At the HSE03 level, K2TeCl3Br3 [R3m] shows a calculated band gap of 2.67 eV.
At the PBEsol level, CoPtNi intermetallic [Imm2] (+2% (001) biaxial strain) shows a calculated band gap of 0.00 eV.
At the r²SCAN0 level, zirconium titanate (ZrTiO4) [F-43m] shows a calculated band gap of 6.79 eV. Experimentally, ZrTiO4 (alloy, Pbcn) has a band gap of 3.65 eV (diffuse reflectance at room temperature).
According to PBEsol, the indium gallium aluminum oxide In2GaAlO6 [P-6m2] has a calculated band gap of 1.62 eV.
At the PBE0@PBE level, cubic cesium zirconium iodide shows a calculated band gap of 3.68 eV.
According to HSE06, a 2D sheet of Ti2S2SeTe has a calculated band gap of 0.00 eV.
At the PBE level, Hf4Pt7Ge6 [Im-3m] shows a calculated band gap of 0.00 eV.
According to WC, the manganese tin selenide MnSnSe3 [R3] (ε_[0001] = -2%, uniaxial) has a calculated band gap of 0.00 eV.
According to r2SCAN, SbGa5As6 [P31m] has a calculated band gap of 0.00 eV.
At the r²SCAN+rVV10 level, BiSbTe3 [R3m] shows a calculated band gap of 0.23 eV.
At the HSE06@PBE level, the cesium rubidium chloride Cs3RbCl4 [Cmmm] shows a calculated band gap of 6.21 eV.
At the PBE level, NbW2Mo [Imm2] (+3.6% shear strain between [001] and [100]) shows a calculated band gap of 0.00 eV.